DFT results

GaZnCo₆Si₄ [P6/mmm, #191] by HSE06 -> spin polarisation near the Fermi level -25.86 %
AuPtCoMn [Pmmm, #47] by PBEsol (remark: not the ground state; doubtful: the run may have ended in a false, metastable or unconverged electronic or spin state) -> spin polarisation near the Fermi level -53.18 %
corundum-type divanadium trioxide [R3̄c, #167], ε = +2.4% along [0001], all other strain components zero by PBEsol (remark: doubtful: two programs disagree under PBEsol) -> spin polarisation near the Fermi level 3.71 %
Ir₂RuVO₈ [Immm, #71] by r2SCAN -> spin polarisation near the Fermi level 16.28 %, highest zone-centre vibration of the computed cell 721.7 cm⁻¹, largest spin moment on one atom 0.984 μB
Mn₂PrGe₂ [I4/mmm, #139] by PBEsol+U -> spin polarisation near the Fermi level -19.95 %, largest spin moment on one atom 1.985 μB [measured: ordered moment 2.8 μB (for Mn, 2 K, neutron diffraction)]
Co₂CaO₆ [P3̄1m, #162], uniaxial strain ∥ [112̄0]: +2.25% by r2SCAN -> spin polarisation near the Fermi level -100 %, largest spin moment on one atom 1.099 μB, uniaxial stress, positive in tension 3.754 GPa
CuTi₃ [Fm3̄m, #225] by HSE06 -> spin polarisation near the Fermi level -3.33 %, shear modulus (Hill average) 54.75 GPa, Young's modulus (Hill average) 141.2 GPa, elastic constant C11 150.2 GPa, elastic constant C12 93.06 GPa, elastic constant C44 84.43 GPa
manganese diselenide [P6₃/mmc, #194] by optB88-vdW (remark: not the ground state) -> spin polarisation near the Fermi level -34.49 %, largest spin moment on one atom 2.212 μB [measured: MnSe2 (cubic, Pa-3): ordered moment 5 μB (for Mn, 4.2 K)]
Pt₃Ni [Pm3̄m, #221], in the unit cell of TaPt₃ by HSE06 (remark: doubtful) -> spin polarisation near the Fermi level -56.41 %
Ga₂Mn₂S₅ [P3̄m1, #164] by v2-sregTM (remark: not the ground state) -> spin polarisation near the Fermi level 29.95 %, largest spin moment on one atom 4.341 μB
CrBaF₆ [R3̄m, #166], at p = 8 GPa by r²SCAN+rVV10 -> spin polarisation near the Fermi level 100 %, largest spin moment on one atom 1.762 μB
GdSnC [P4/nmm], on the lattice of GdSnO by HSE06 (remark: doubtful) -> spin polarisation near the Fermi level 10.86 %